Simulation summary

[vdW-DF2] RhSn2 (space group Fm-3m): enthalpy of formation = -0.22 eV per atom
[HSE06] monoclinic Ag2CdSiSe2Te2 (space group No. 5): enthalpy of formation = -0.37 eV per atom
[PBEsol+D3] orthorhombic Ga2S2Se (space group No. 44) (remark: doubtful: it includes the strain energy of another functional's geometry): enthalpy of formation = -0.68 eV per atom
[mBEEF] monoclinic AgAu3Br3I (space group No. 8): enthalpy of formation = -0.28 eV per atom
[r2SCAN+D3(BJ)] orthorhombic Mg2ZnSi (space group No. 38) (remark: doubtful: it includes the strain energy of another functional's geometry): enthalpy of formation = -0.07 eV per atom
[r2SCAN+rVV10] Ta4Nb3Ti (space group P4/mmm) (remark: doubtful: it includes the strain energy of another functional's geometry): enthalpy of formation = 0.03 eV per atom
[HSE06] orthorhombic Ga3AlSb2As2 (space group No. 42): enthalpy of formation = -0.35 eV per atom
[SevenNet-0+D3(BJ) (machine-learned potential)] rhombohedral In2Ga2S3Se (space group No. 160): enthalpy of formation = -0.61 eV per atom
[PBEsol] tetragonal In2GeS (space group No. 122): enthalpy of formation = -0.21 eV per atom
[r²SCAN] orthorhombic ScAg (space group No. 63): enthalpy of formation = -0.24 eV per atom [expt.: ScAg (Pm-3m): formation enthalpy -52.5 kJ/mol]
[SevenNet-l3i5 (machine-learned potential)] SnB2O3Cl2 (space group P31m) (remark: doubtful: it includes the strain energy of another functional's geometry): enthalpy of formation = -1.57 eV per atom
[SevenNet-0 (machine-learned potential)] hexagonal Mg2PtZn (space group No. 194): enthalpy of formation = -0.60 eV per atom
[PBEsol] triclinic CuAgIn2S2Se2 (space group No. 1): enthalpy of formation = -0.43 eV per atom
[rVV10] Cd2ICl3 (space group Cm): enthalpy of formation = -1.17 eV per atom
[PET-MAD-S 1.6 (machine-learned potential)] monoclinic Cs2AcLaSe3S (space group No. 6): enthalpy of formation = -2.12 eV per atom
[RPA@r2SCAN] orthorhombic VPd (space group No. 51) (remark: doubtful: it includes the strain energy of another functional's geometry): enthalpy of formation = -0.24 eV per atom
[r²SCAN] CaAg3Ge (space group P4mm): enthalpy of formation = -0.19 eV per atom
[optB88-vdW] orthorhombic HfYB4 (space group No. 47) (remark: doubtful: it includes the strain energy of another functional's geometry): enthalpy of formation = -0.82 eV per atom
[optB88-vdW] orthorhombic CaAg3Si2 (space group No. 65): enthalpy of formation = -0.09 eV per atom
[PBEsol] AgPdSn2 (space group P4/mmm): enthalpy of formation = -0.18 eV per atom
[r²SCAN] Hf6N2O (space group P-31m) (remark: doubtful: two programs disagree under PBEsol): enthalpy of formation = -1.53 eV per atom
[PBEsol] NiAl (space group Pmmn): enthalpy of formation = -0.62 eV per atom [expt.: NiAl (B2, Pm-3m): formation enthalpy -120 kJ/mol]
[PBEsol] trigonal HfZrO (space group No. 156): enthalpy of formation = -1.82 eV per atom
[WC] cubic LiZrIrSn (space group No. 216): enthalpy of formation = -0.80 eV per atom